Calculated properties

When cubic TiCo2Be [Fm-3m] is calculated with PET-OMat-S (machine-learned potential), the V/N is 11 Å3/atom. We ran DFT-PBEsol on CuCo2 [P-3m1] and found that its V/N is 11 Å3/atom. When orthorhombic TlHg3O2 [Pmma] is calculated with DFT-PBE, the V/N is 28 Å3/atom. We ran DFT-PBE on rocksalt tantalum(IV) carbide [Fm-3m] and found that its V/N is 11 Å3/atom. When it is measured, the volume is 11.04 Å³/atom (diffraction).